Calculated properties

* Mg2GaSbN4 (Pc): G0W0 with the Wannier-Mott model (from r²SCAN) (remark: with the binding by the Wannier-Mott model) calculated optical band gap (G0W0-BSE) 3.18 eV, lowest zero-momentum exciton energy EX (G0W0/BSE) 3.18 eV
* Ba4Hf3O10 (barium hafnium oxide) (#139): G0W0 with the Bethe-Salpeter equation (from r²SCAN) (remark: estimated for the indirect exciton, with the direct one at 5.44 eV) calculated optical band gap (G0W0-BSE) 5.32 eV
* La2MoO6 (lanthanum molybdenum oxide) (#19): G0W0 with the Bethe-Salpeter equation (from r²SCAN) calculated optical band gap (G0W0-BSE) 3.44 eV, lowest zero-momentum exciton energy EX (G0W0/BSE) 3.44 eV, calculated exciton binding energy Eb accounted for in the optical band gap 0.92 eV; vs experiment: La2MoO6 (I-42m): band gap 3.65 eV (powder, absorption edge from reflection spectrum)
* Rb3BAs2 (C2/c): G0W0 with the Bethe-Salpeter equation (from r²SCAN) (remark: estimated for the indirect exciton, with the direct one at 2.46 eV) calculated optical band gap (G0W0-BSE) 2.08 eV